Computed values

With r2SCAN meta-GGA, we obtain for K3Ag(PO4)2 (No. 12) a mean atomic volume of 14.2 Å^3/atom.

Calculations on BrCl (No. 3) with r2SCAN+rVV10 yield a mean atomic volume of 32.5 Å^3/atom.

Calculations on CsCl-type TiN (Pm-3m) with DFT (PBE) yield a mean atomic volume of 9.2 Å^3/atom. Experiment gives TiN (Fm-3m) a volume of 9.49 Å³/atom (diffraction).

Calculations on Cs2NaBi intermetallic (No. 63) with DFT (PBE) yield a mean atomic volume of 52.0 Å^3/atom.

Calculations on Ag2MgO4 (I41/a) with r2SCAN meta-GGA yield a mean atomic volume of 11.4 Å^3/atom.

Calculations on Rb2LiAlF6 (P-3m1) with r2SCAN0 yield a mean atomic volume of 13.1 Å^3/atom.

Calculations on HfGe (Fm-3m) with DFT (PBE) yield a mean atomic volume of 20.1 Å^3/atom.

With DFT (PBE), we obtain for FeO(OH) (P212121) a mean atomic volume of 14.0 Å^3/atom. When FeO(OH) (Cmc21) is measured, the volume is 9.32 Å³/atom (diffraction).

With r2SCAN meta-GGA, we obtain for Zr3Cu4Si4 (Immm) a mean atomic volume of 14.9 Å^3/atom.

Calculations on Li2LaVN3 (C2/m) with r2SCAN+rVV10 yield a mean atomic volume of 13.1 Å^3/atom.

With r2SCAN+rVV10, we obtain for CrV3O5F (No. 1) a mean atomic volume of 10.2 Å^3/atom.

With DFT (PBE), we obtain for alpha-FeF3 a mean atomic volume of 14.3 Å^3/atom. Experiment gives it a volume of 12.98 Å³/atom (diffraction).

Calculations on LiZn2BO4 (No. 121) with r2SCAN meta-GGA yield a mean atomic volume of 9.5 Å^3/atom.

Calculations on Ba3RhO5 (barium rhodium oxide) (No. 71) with r2SCAN meta-GGA yield a mean atomic volume of 16.6 Å^3/atom.

With r2SCAN+rVV10, we obtain for Hf2SnS6 (hafnium tin sulfide) (No. 164) a mean atomic volume of 22.6 Å^3/atom.

With r2SCAN+rVV10, we obtain for BaMoO3Br2 (P3m1) a mean atomic volume of 27.9 Å^3/atom.

With r2SCAN meta-GGA, we obtain for Na2MgMoO5 (P4/nmm) a mean atomic volume of 13.4 Å^3/atom.

With DFT (PBE), we obtain for NaFeO3 (Pnma) a mean atomic volume of 9.8 Å^3/atom.

With DFT (PBE), we obtain for Cs2PdI6 (cesium palladium iodide) (No. 139) a mean atomic volume of 44.2 Å^3/atom.

With DFT (PBE), we obtain for LaNi2Zn intermetallic (No. 166) a mean atomic volume of 16.6 Å^3/atom.

With r2SCAN+rVV10, we obtain for rock-salt ScSe (Fm-3m) a mean atomic volume of 20.1 Å^3/atom. In experiments on it, the volume is 20.09 Å³/atom (diffraction).

With DFT (PBE), we obtain for CuO (copper oxide) (No. 139) a mean atomic volume of 11.6 Å^3/atom. In the lab, CuO (C2/c) shows a volume of 10.11 Å³/atom (diffraction).

Calculations on Tl2HgTiSe4 (thallium mercury titanium selenide) (No. 121) with r2SCAN+rVV10 yield a mean atomic volume of 26.8 Å^3/atom.

Calculations on LaRh2Sn2 (P4/nmm) with DFT (PBE) yield a mean atomic volume of 22.2 Å^3/atom.